Simulation summary

With DFT-PBEsol, we obtain for tetragonal Mn3Co6Ga2Si [I4/mmm, tetragonal] (+1% biaxial strain in the (001) plane) a volume of 11.1 Å³/atom.
Calculations on cuprite Cu2O (-1.2% biaxial strain in the (111) plane) with rigid-ion Morse (force field) yield a volume of 12.9 Å³/atom. As measured, unstrained Cu2O (Pn-3m) has a volume of 12.96 Å³/atom (diffraction).
Calculations on cubic VMn [Pm-3m, cubic] with DFT-PBEsol yield a volume of 11.4 Å³/atom. Measurements on it find a volume of 12.19 Å³/atom (diffraction).
Calculations on WMo3 [C2/m] (Immm order) with DFT-PBE yield a volume of 15.8 Å³/atom.
With DFT-PBEsol, we obtain for hexagonal Pt3In2 [P63/mmc, hexagonal] (-2.25% uniaxial strain along [0001]) a volume of 18.3 Å³/atom.
Calculations on tetragonal AgBiO2 [P4mm, tetragonal] with DFT-PBEsol yield a volume of 14.9 Å³/atom.
With DFT-PBEsol, we obtain for HfTiNi6 [P-6m2] a volume of 11.8 Å³/atom.
With Stillinger-Weber (force field), we obtain for trigonal ZnHgSSe [P3m1, trigonal] a volume of 24.0 Å³/atom.
With DFT-PBE, we obtain for orthorhombic Fe2CrCGe [Cmcm, orthorhombic] a volume of 10.8 Å³/atom.
Calculations on monoclinic ordered Ta0.5Nb0.5C [Cm, monoclinic] with MACE-MPA-0 (machine-learned potential) yield a volume of 11.7 Å³/atom.
Calculations on PbMg5S3Se3 [Cm] (at 2 GPa) with DFT-PBEsol yield a volume of 24.8 Å³/atom.
Calculations on monoclinic Cs2Y2S3O [Pm, monoclinic] with DFT-PBE yield a volume of 27.5 Å³/atom.
Calculations on Ge8Si7C [Cm] with PET-OMat-S (machine-learned potential) yield a volume of 20.4 Å³/atom.
Calculations on In4TeSeS2 [P3m1] (P3m1 order with 25% unlike pairs) with PBE+D3(BJ) yield a volume of 29.3 Å³/atom.
Calculations on orthorhombic ordered Mg0.25Cd0.75Se [Amm2, orthorhombic] (+1.5% uniaxial strain along [100]) with DFT (r2SCAN) yield a volume of 28.4 Å³/atom.
Calculations on rhombohedral TiWZrC2 [R3m, rhombohedral] with PET-OMat-S (machine-learned potential) yield a volume of 12.9 Å³/atom.
With PBE+D3(BJ), we obtain for orthorhombic ScB3N4 [Imm2, orthorhombic] a volume of 9.3 Å³/atom.
Calculations on hexagonal ordered Si0.5Ge0.5 [P-6m2, hexagonal] (-1.5% biaxial strain in the (10-10) plane) with DFT (LDA) yield a volume of 20.3 Å³/atom.
With DFT-PBE, we obtain for orthorhombic ordered Ge0.5Si0.5O2 [Cmmm, orthorhombic] (+1% uniaxial strain along [100]) a volume of 8.9 Å³/atom.
With GFN1-xTB (tight binding), we obtain for monoclinic Hf2Ti5N7 [C2/m, monoclinic] (C2/m order with 48% unlike pairs) a volume of 9.4 Å³/atom.
Calculations on trigonal HfWN2 [P-3m1, trigonal] (+0.5% biaxial strain in the (10-10) plane) with SevenNet-l3i5 (machine-learned potential) yield a volume of 11.3 Å³/atom.
With DFT-PBEsol, we obtain for monoclinic WTeMo2O12 [Cm, monoclinic] (-0.5% biaxial strain in the (001) plane) a volume of 13.7 Å³/atom.
With GFN1-xTB (tight binding), we obtain for orthorhombic NbWMo2Se8 [Pmm2, orthorhombic] (+0.8% biaxial strain in the (010) plane) a volume of 19.2 Å³/atom.
Calculations on tetragonal Cr5B3 [I4/mcm, tetragonal] (-2.4% uniaxial strain along [001]) with PET-OMAD-S (machine-learned potential) yield a volume of 8.8 Å³/atom. When unstrained Cr5B3 (I4/mcm) is measured, the volume is 9.91 Å³/atom (diffraction).
With MACE-MPA-0 (machine-learned potential), we obtain for tetragonal LaBeSbO [P4/nmm, tetragonal] a volume of 19.8 Å³/atom.
With PET-OMat-S (machine-learned potential), we obtain for tetragonal In4PAsSb2 [I-4, tetragonal] (+0.75% biaxial strain in the (001) plane) a volume of 32.2 Å³/atom.
With MACE-MPA-0 (machine-learned potential), we obtain for SmAsO4 [I41/a] (-3.6% uniaxial strain along [100]) a volume of 12.6 Å³/atom.
Calculations on tetragonal BaSrHf2O6 [P4/mmm, tetragonal] (at 10 GPa) with DFT-PBE yield a volume of 13.8 Å³/atom.
With MACE-MPA-0 (machine-learned potential), we obtain for orthorhombic Nb2ZrMoO8 [Pmm2, orthorhombic] (+1.5% uniaxial strain along [010]) a volume of 11.1 Å³/atom.
Calculations on Ba2PbSnO6 [P4/mmm] with PW91 yield a volume of 15.9 Å³/atom.
Calculations on tetragonal Pb2SnS2Se [I4mm, tetragonal] with DFT-PBEsol yield a volume of 26.0 Å³/atom.
With DFT-PBE, we obtain for low quartz (SiO2) a volume of 13.4 Å³/atom. Experimentally, it has a volume of 12.56 Å³/atom (diffraction).